TaCo6Ge6 in P6/mmm was studied in SevenNet-0 (machine-learned potential), where its E_f equals -0.24 eV/atom.

V3WO8 in Cmmm was studied in PET-OMat-S (machine-learned potential) (remark: without LO-TO splitting), where its highest optical phonon frequency at Γ equals 759 1/cm.

Within HSEsol, RbCuTiN2 in P-4m2 is found to have a calculated smallest direct gap of 2.268 eV.

Within PBE+D3(BJ), Sb3B5N8 in P3m1 is found to have a ρ_calc of 4.672 g/cm3, an average nearest-neighbor distance of 1.781 angstrom, a cell length a of 2.750 angstrom, a lattice parameter c of 28.83 angstrom and a mean radius of the first coordination shell around the antimony site of 2.157 angstrom.

Ag3CuIn2Sn2 in Pm (+2.4% biaxial strain in the (100) plane) was studied in DFT (PBE), where its atomic volume equals 21.8 Å³ per atom.

Within DFT (PBEsol), CaAl2ZrO6 in R32 (at the lattice parameters of CaAl2TiO6) is found to have a calculated electronic band gap of 3.73 eV.

Within MACE-MPA-0 (machine-learned potential), CsTe2O6 in R-3m (remark: doubtful) is found to have an atomic volume of 16.4 Å³ per atom. Experimentally, CsTe2O6 (R-3m) has a volume of 15.51 Å³/atom (110 K, diffraction).

ferroelectric lithium niobate was studied in WC, where its calculated electronic band gap equals 3.48 eV. In experiments on it, the band gap is 4.0 eV (approximate value).

TaNbW2Se8 in P-6m2 was studied in r²SCAN+D3(BJ), where its density of electronic states g(E) within roughly 0.4 eV on either side of the Fermi level equals 0.353 states/eV per atom.

CaGeH4 in P-6m2 was studied in DFT (LDA), where its atomic volume equals 8.9 Å³ per atom.

Within MACE-MPA-0 (machine-learned potential), SnSiSe4 in P2 is found to have an E_f of -0.30 eV/atom.

Within DFT (r2SCAN), GeSiC2 in P3m1 (+2% equibiaxial strain in (0001), other strain components zero) is found to have an E_strain of 15.28 meV per atom and a mean in-plane normal stress in the tension-positive convention of 10.53 GPa.

CoNiSi2 in Pmn21 ((100) in-plane biaxial strain of +1%) was studied in DFT (LDA), where its density of electronic states g(E) within roughly 0.2 eV on either side of the Fermi level equals 0.370 states/eV per atom.

PdSeS in P21/c (+1% [001] uniaxial strain, lateral dimensions fixed) was studied in r²SCAN+rVV10, where its lowest optical phonon frequency at Γ (imaginary shown as negative) equals 23.80 1/cm.

Pt3IrGe2Si2 in Pm was studied in DFT (LDA), where its density of electronic states g(E) within roughly 0.2 eV on either side of the Fermi level equals 0.253 states/eV per atom.

Within MACE-MPA-0+D3(BJ) (machine-learned potential), ScGaAl2O6 in R3 is found to have an E_f of -3.04 eV/atom.

Sm3Ni2Cd in Fd-3m was studied in DFT (PBE), where its E_f equals -0.16 eV/atom.

Within GFN1-xTB (tight binding), silicon carbide in P63/mmc is found to have an E − EZB of 868.1 meV per atom.

Within PET-OMat-S (machine-learned potential), a two-dimensional structure of TaWTe4 (biaxial strain ε∥ = +1%) is found to have an E_strain of 1.738 meV per atom and a mean in-plane stress (σxx + σyy)/2 (negative in compression) of 0.718 N/m.

Within rev-vdW-DF2, Sn2SiS4 in P21/c (+4.5% [010] uniaxial strain, lateral dimensions fixed) is found to have a hole conductivity effective mass (directional harmonic mean) of 1.818 m_e, an E_strain of 4.178 meV per atom and a uniaxial stress σ (positive in tension) of 1.232 GPa.

Within PET-OMAD-S (machine-learned potential), ScInGa2O6 in R3 ((0001) in-plane biaxial strain of -0.5%) is found to have an atomic volume of 10.8 Å³ per atom.

Within HSE03, LuCrAsS in P4/nmm is found to have a calculated electronic band gap of 0.00 eV.

ZrAlN2 in P-3m1 was studied in PET-OMat-S (machine-learned potential) (remark: without LO-TO splitting), where its highest optical phonon frequency at Γ equals 629 1/cm.

BST50 in I4mm ((001) in-plane biaxial strain of +2.4%) was studied in DFT (r2SCAN), where its average electron effective mass equals 0.66 m_e.

Mg5STe4 in R3m was studied in DFT (PBEsol), where its E_f equals -0.90 eV/atom.

Within DFT (PBEsol), ZrTiS4 in I-4m2 ((110) in-plane biaxial strain of +1%) is found to have a (110) out-of-plane strain of -0.800 %.

CdZn3S2Se2 in R3m was studied in DFT (PBEsol) (remark: without LO-TO splitting), where its highest optical phonon frequency at Γ equals 331 1/cm.

Mn2O3 in Ia-3 (-0.75% uniaxial strain along [001]) was studied in DFT (PBEsol), where its largest local magnetic moment (spin contribution) equals 3.276 μB, its E_strain equals 0.324 meV per atom and its uniaxial stress σ (positive in tension) equals -1.324 GPa. In experiments on unstrained Mn2O3 (Pbca), the ordered moment is 4.2 μB (for Mn, 2 K, neutron powder diffraction).

Within GW (G0W0 from PBE), cubic perovskite cesium cadmium fluoride is found to have a calculated electronic band gap of 5.89 eV.

SnGe2O6 in C222 (8 GPa) was studied in DFT (r2SCAN), where its calculated smallest direct gap equals 2.472 eV.

Na2TaNbO6 in R3 was studied in DFT (r2SCAN) (remark: doubtful), where its distance from sodium to the closest atom in its first coordination shell equals 2.380 angstrom.

Sn3C2Ge in P3m1 was studied in DFT (LDA), where its density of electronic states g(E) within roughly 0.4 eV on either side of the Fermi level equals 0.201 states/eV per atom.